DFT results

When CuInSeS (Pmm2, orthorhombic) (3/3 superlattice) is calculated with HSE06, the calculated band gap is 0.9 eV. Experimentally, CuInSeS (alloy, I-42d) has a band gap of 1.2 eV. When ScSbIn2O6 (R3, rhombohedral) (1/1 superlattice) is calculated with HSE06, the calculated band gap is 3.1 eV. We ran r²SCAN on D019 WIr3 (P63/mmc) and found that its calculated band gap is 0.0 eV. We ran SCAN+rVV10 on Cu3Sn (P63/mmc) and found that its calculated band gap is 0.0 eV. Experiment gives Cu3Sn (Cmcm) a band gap of 0 eV (metallic, no gap). When Ta2RhCu5 (Amm2, orthorhombic) is calculated with vdW-DF, the calculated band gap is 0.0 eV. We ran HSE06 on PuRh3B2 (P6/mmm) and found that its calculated band gap is 0.0 eV. We ran HSE06 on monoclinic copper germanium sulfide and found that its calculated band gap is 1.2 eV. Experiment gives Cu2GeS3 (Cc) a band gap of 1.59 eV (exciton photoluminescence). We ran r2SCAN+SOC on ordered Pd3Se0.5S0.5 (Amm2, orthorhombic) (1/1 superlattice) and found that its calculated band gap is 0.0 eV. We ran EV93 on Ag2AlGaS4 (P2221, orthorhombic) (2/2 superlattice) and found that its calculated band gap is 2.1 eV. We ran HSE12s on IrAl2 (Fm-3m) and found that its calculated band gap is 0.0 eV. When ZrSnSi2O8 (I-4, tetragonal) (1/1 superlattice) is calculated with AM05, the calculated band gap is 2.7 eV. When SrCaMo2O8 (I-4, tetragonal) (1/1 superlattice) is calculated with r2SCAN+rVV10, the calculated band gap is 3.9 eV. When Cu2InAlS2TeSe (P1, triclinic) (3/3 superlattice) is calculated with CAM-B3LYP, the calculated band gap is 4.4 eV. We ran HSE12 on Ti3InN (Pm-3m, cubic) and found that its calculated band gap is 0.0 eV. When TiGaRuIr (R-3m, rhombohedral) (2/2 superlattice) is calculated with r²SCAN, the calculated band gap is 0.5 eV. We ran HSE06 on AgGa3AsPSe2 (Pmm2, orthorhombic) (1/1 superlattice) and found that its calculated band gap is 1.3 eV. We ran LDA on ZrNiAuAl (P-3m1) and found that its calculated band gap is 0.0 eV. When an isolated sheet of Po2Bi2S (bilayer, parallel stacking, Po over Po) is calculated with HSE12, the calculated band gap is 1.0 eV. When B2 PdAl (Pm-3m, cubic) is calculated with LDA (VWN), the calculated band gap is 0.0 eV. We ran HSE06@PBE on a sheet of WSTe and found that its calculated band gap is 1.8 eV. We ran HSE06 on ZrTiGe2O8 (P2/c, monoclinic) (2/2 superlattice) and found that its calculated band gap is 4.6 eV. When MnPtSe2S2 (P2/m, monoclinic) (4/4 superlattice) is calculated with rev-vdW-DF2, the calculated band gap is 0.0 eV. When GdLuO3 (P3m1, trigonal) (1/1 superlattice) is calculated with HSE06, the calculated band gap is 5.7 eV. When Sn3Ge3S2Se2Te2 (Pmm2, orthorhombic) (1/1 superlattice) is calculated with r²SCAN, the calculated band gap is 0.0 eV. When NbSnAs (P4/nmm, tetragonal) is calculated with HSE06, the calculated band gap is 0.0 eV. We ran MS2 on TlAgS (P4/nmm, tetragonal) and found that its calculated band gap is 0.5 eV. We ran GGA-PBEsol on ZrNbC (P-3m1, trigonal) (4/4 superlattice) and found that its calculated band gap is 0.0 eV. When magnesium sesquicarbide (C2/m, monoclinic) is calculated with LAK, the calculated band gap is 1.8 eV. When Ca2Co3Pb (R-3m, rhombohedral) is calculated with GGA-PBEsol, the calculated band gap is 0.0 eV. We ran AM05 on CdHgS2 (P4/mmm) (1 + 1 superlattice) and found that its calculated band gap is 0.0 eV. When Ni3Sb (Pm-3m) is calculated with MS2, the calculated band gap is 0.0 eV. When RbScSeS (Pm, monoclinic) (1/1 superlattice) is calculated with HSE06, the calculated band gap is 2.5 eV.